Simulation summary

Calculations on K9Hg5TlTe5 (P4_2/m) with r²SCAN+rVV10 yield a ΔEf of -0.83 eV atom⁻¹.

With the study of adsorption in HSE06+D4 (starting from r²SCAN's structures), we obtain for the (101) face of Li2Ba2AsP (Pmmn) (slab: large) an energy of adsorption of CO from the D4-corrected HSE06 hybrid functional of -0.75 eV.

With r²SCAN+rVV10, we obtain for Tl3CaHgTa3O14 (R-3m) a ΔEf of -2.18 eV atom⁻¹.

Calculations on Mo3B2 (P4/mbm) with DFT-r2SCAN yield a K0 of 314 GPa.

Calculations on trizinc dinitride (P-3m1) with DFT-r2SCAN yield a theoretical bandgap of 0.00 eV. Experimentally, Zn3N2 (Ia-3) has an optical gap of 1.25 eV (film, optical transmission).

With r²SCAN+rVV10, we obtain for Sr2PtO3 (Imm2) a volume of 15.1 Å^3/atom.

With DFT-r2SCAN, we obtain for Ra2MgWO6 (Fm-3m) a ΔEf of -2.91 eV atom⁻¹.

With DFT-r2SCAN, we obtain for CuCoS2 (I-42d) a magnetic moment per atom of 0.00 μB/atom.

With r²SCAN+rVV10, we obtain for Rb2ZnBeFeTe4 (I222) a ΔEf of -0.65 eV atom⁻¹.

With r²SCAN+U, we obtain for LiMnO2 (P21/c) a volume of 8.9 Å^3/atom. When LiMnO2 (Pmmn) is measured, the volume is 9.17 Å³/atom (diffraction).

Calculations on CaBe5N4 (I-4) with an optimally tuned hybrid (PBE-based) yield a theoretical difference between the minimum direct gap and the fundamental gap with the optimally tuned hybrid functional of 0.68 eV, an optimally tuned short-range exact-exchange fraction of 25.8 % and a mean-square spread of the Wannier orbital chosen for optimal tuning of 1.47 Å².

Calculations on Fe2W2MoO12 (P-1) with r²SCAN+U yield a volume expansion upon Li insertion of -3.8 %, an average lithium insertion voltage of 2.91 V, a decomposition energy after filling with lithium (negative if stable) of 54 meV per atom, a number of Li atoms inserted per formula unit of 1 and an average binding energy of interstitial Li of 2.91 eV.